Simulation summary

With AM05, we obtain for ordered YSi₁.₅Ge₁.₅ in Amm2, #38 (1 + 1 superlattice) (remark: doubtful: it includes the strain energy of another functional's geometry) a formation energy from the elements of -0.46 eV atom⁻¹.
With PBEsol+DMFT, we obtain for Ti₂FeCoNi₂GaAl in Pmm2, #25 (1 + 1 superlattice) a highest long-lived on-site d-electron moment in the paramagnetic (PM) phase of 0.528 μB, a maximum equal-time d-shell moment of 1.744 μB and a quasiparticle mass renormalisation of 1.530.
Calculations on Ca₄CdPb₂ in R-3m, #166 with MACE-MPA-0 (machine-learned potential) yield an elastic constant C44 of 18.13 GPa, a max. Γ phonon freq. (computed cell) of 155.2 cm⁻¹, a Poisson's ratio (Voigt–Reuss–Hill average) of 0.225, a polycrystalline longitudinal elastic wave velocity v_l of 3.257 km/s, a v_t (polycrystal) of 1.940 km/s and a Debye temperature derived from elastic moduli of 200.4 K.
Calculations on TaIr₅ in C2/m, #12 with LAK yield a DOS near E_F (about ±0.4 eV) of 0.763 states/eV per atom.
Calculations on TiIrRh in P2/c, #13 (2 + 2 superlattice) with HSE06 hybrid DFT yield a volume per atom of 14.2 A^3/atom.
Calculations on WMnO₄ in Cmcm, #63 with HSE06 hybrid DFT (remark: not the ground state) yield a maximum local spin moment of 4.581 μB. Measurements on WMnO4 (wolframite, monoclinic P2/c) find an ordered moment of 4.5 μB (for Mn, 9 K, neutron diffraction).
Calculations on NiZr in P2₁/m, #11 with optB88-vdW (remark: doubtful: it includes the strain energy of another functional's geometry) yield a formation energy from the elements of -0.51 eV atom⁻¹. Measurements on NiZr (Cmcm) find a formation enthalpy of -97.1 kJ/mol (powder, calorimetry).
Calculations on VCoIrSi3 in R3m (2 + 2 superlattice) with vdW-DF-cx yield a DOS near E_F (about ±0.4 eV) of 0.428 states/eV per atom.
Calculations on ordered Ta₀.₅Nb₀.₅Te₂ in P3m1, #156 (2 + 2 superlattice) with HSEsol yield a theoretical electronic band gap of 0.00 eV.
With HSE06 hybrid DFT, we obtain for CrTi₂HfC₂N₂ in Cm, #8 (2 + 2 superlattice) a theoretical electronic band gap of 0.00 eV.
With r²SCAN+SOC, we obtain for WV2Re2Al in Imm2 (1 + 1 superlattice) a DOS near E_F (about ±0.4 eV) of 0.573 states/eV per atom.
With rev-vdW-DF2, we obtain for ordered SnSe₀.₅S₀.₅ in P-1, #2 (4 + 4 superlattice) a theoretical electronic band gap of 0.40 eV.
Calculations on Mn₂Mo₂Fe in P4/m, #83 (1 + 1 superlattice) with DFT (PBEsol) yield a DOS near E_F (about ±0.4 eV) of 1.074 states/eV per atom, a spin polarization P close to the Fermi level of 27.84 % and a maximum local spin moment of 2.522 μB.
With MACE-MPA-0 (machine-learned potential), we obtain for Fe₃Pt₄Ni in I4/mmm, #139 a bulk modulus of 210 GPa.
With DFT (PBEsol), we obtain for OsRuAl₄ in Pmc2₁, #26 (1 + 1 superlattice) a v_t (polycrystal) of 3.298 km/s and a Debye temperature derived from elastic moduli of 456.2 K.
With HSE06 hybrid DFT, we obtain for Sr₂LiCuP₂ in Pmm2, #25 (2 + 2 superlattice) a formation energy from the elements of -0.95 eV atom⁻¹.